Computed values

According to r2SCAN+D3(BJ)-ATM, CsP3 [I4/mcm] has a lowest optical phonon at the zone centre (negative if imaginary) of 11.43 cm⁻¹, a mean electronic relative permittivity of 4.308 and a long-wavelength refractive index (mean over directions) of 2.076.

According to r2SCAN, BeGePAs [I212121] has a density of 4.184 g/cm³, a mean distance to the nearest neighbour of 2.242 Å, a lattice constant a of 5.284 Å, a lattice constant b of 5.299 Å, a lattice constant c of 10.63 Å and a mean distance from the Ge site to its 4 nearest neighbours of 2.380 Å.

According to PBEsol+DMFT, B2 AlRu has a largest lasting moment of a d shell in the paramagnet of 0.139 μB, a largest instantaneous moment of a d shell of 1.409 μB and a mass enhancement of the quasiparticles of 1.203.

According to LC-ωPBE, GaBP2 [P-4m2] (pressure: 4 GPa) has a volume of 15 Å³/atom.

At the r2SCAN level, Cs4Li4Te3S [I4mm] shows a volume of 33 Å³/atom.

According to PBEsol, Li4RaSb2 [R-3m] (biaxially strained by -0.5% in the (0001) plane) (remark: without LO-TO splitting) has a highest zone-center phonon of 371 cm-1.

When HfO2 (P21/c) is measured, the volume is 11.53 Å³/atom (diffraction). At the PET-MAD-S 1.6 (machine-learned potential) level, ferroelectric orthorhombic HfO2 shows a volume of 11 Å³/atom.

At the PBEsol+DMFT level, L10 VIr [P4/mmm] shows a largest lasting moment of a d shell in the paramagnet of 0.327 μB, a largest instantaneous moment of a d shell of 1.865 μB and a mass enhancement of the quasiparticles of 1.277.

As measured, unstrained CdSe (P63mc) has a static permittivity of 9.7 (low frequency). According to r2SCAN, hexagonal CdSe (under uniaxial strain of +1.5% in the [11-20] direction) (remark: doubtful) has a static dielectric constant of 10.

At the MS0 level, Ba2PbSrO4 [Cmmm] shows an electron effective mass of 0.58 m_e.

At the r2SCAN level, BeMg3Se4 [I-42m] shows a hole mass (harmonic mean over directions) of 0.524 m_e.

At the r2SCAN level, TiAs2 [P6422] shows a lowest optical phonon at the zone centre (negative if imaginary) of -26.04 cm⁻¹.

At the r2SCAN level, Zn7Rh2 [P-31m] shows a volume of 14 Å³/atom.

According to BEEF-vdW, Rh3AsP [I212121] (biaxially strained by +2.4% in the (100) plane) has a volume of 15 Å³/atom.

At the HSE06 level, CsRbPb2STe2 [Cm] shows a theoretical band gap of 1.4 eV.

At the PBEsol level, ordered TaMo0.5W2.5 [P-4m2] (remark: without LO-TO splitting) shows a highest zone-center phonon of 240 cm-1.

According to LDA, SrCoAl6 [P4/mmm] has a volume of 18 Å³/atom.

At the r2SCAN+D3(BJ)-ATM level, KAuSe2O8 [P-1] (remark: doubtful: it includes the strain energy of another functional's geometry) shows a formation energy of -0.8 eV/atom.

According to r2SCAN, Pb2CaSbBr2Cl [P4/mmm] (remark: without LO-TO splitting) has a highest zone-center phonon of 196 cm-1.

At the HSE06 level, Ge2Nb2O7 [C2/m] shows a formation energy of -2.1 eV/atom.

According to PBEsol, Rb3AuI2 [I4/mmm] has a formation energy of -1.1 eV/atom.

According to r2SCAN, NbRhCu4 [F-43m] (pressure: 6 GPa) has a density of states within about 0.2 eV of the Fermi level of 0.288 states/eV per atom.

According to HSE06, KGaS2 [I4/mcm] (remark: without LO-TO splitting) has a highest zone-center phonon of 386 cm-1.

At the rev-vdW-DF2 level, BiInO3 [R-3] (remark: doubtful: it includes the strain energy of another functional's geometry) shows a formation energy of -1.5 eV/atom.

According to HSE06, ordered Sn0.75Ge0.25Te [Pm] has a theoretical band gap of 0.5 eV.

At the rVV10 level, AuPS2 [Cm] (under uniaxial strain of +0.8% in the [001] direction) shows an energy relative to the unstrained cell of 0.211 meV/atom and a uniaxial stress, positive in tension of 0.376 GPa.

At the PET-OMAD-S (machine-learned potential) level, RhCuAl6 [Fm-3m] shows a bulk modulus of 126 GPa.

At the r2SCAN level, ThTlInF6 [P-6] (-1.5% biaxial strain in the (0001) plane) shows a theoretical band gap of 2.7 eV.

According to PET-OMat-S (machine-learned potential), La2Ag3Ga [Cm] has a lowest optical phonon at the zone centre (negative if imaginary) of 45.88 cm⁻¹.

In the lab, unstrained Co2MnGa (cubic Heusler, Fm-3m) shows a saturation moment per atom of 1 μB. According to LDA+SOC, L21 Co2MnGa (+1.6% strain along [110], no Poisson relaxation) has a magnetic moment of 1.0 μB/atom.

At the PBEsol+D3 level, Al2BAs3 [P3m1] shows a volume of 20 Å³/atom.

According to r2SCAN+rVV10, Cu2InMnSe4 [I-42m] has a magnetic moment of 0.5 μB/atom.